We ran optB86b-vdW on rhombohedral Ga6InSb5As2 (space group R3m) (remark: doubtful: it includes the strain energy of another functional's geometry) and found that its formation enthalpy is -0.14 eV/atom.

We ran PBEsol on orthorhombic AlGaNAs (space group P2221) and found that its formation enthalpy is -0.36 eV/atom.

When TiRuGe (space group P63/mmc) is calculated with PET-OMAD-S (machine-learned potential), the formation enthalpy is -0.55 eV/atom.

We ran HSE06 on rhombohedral Zn3Pb2S3Te2 (space group R3m) and found that its formation enthalpy is -0.53 eV/atom.

When orthorhombic Cd4MgSeTe4 (space group Imm2) is calculated with r2SCAN, the formation enthalpy is -0.70 eV/atom.

When LiLuTe2 (space group P3m1) is calculated with PET-OMat-S (machine-learned potential), the formation enthalpy is -1.25 eV/atom.

We ran optB88-vdW on YRh (space group P63/mmc) and found that its formation enthalpy is -0.83 eV/atom. In the lab, YRh (Pm-3m) shows a formation enthalpy of -152.2 kJ/mol, or -0.7887 eV/atom (powder, direct synthesis calorimetry at 1473 K).

We ran vdW-DF-cx on trigonal CdLiRbO2 (space group P3m1) and found that its formation enthalpy is -1.48 eV/atom.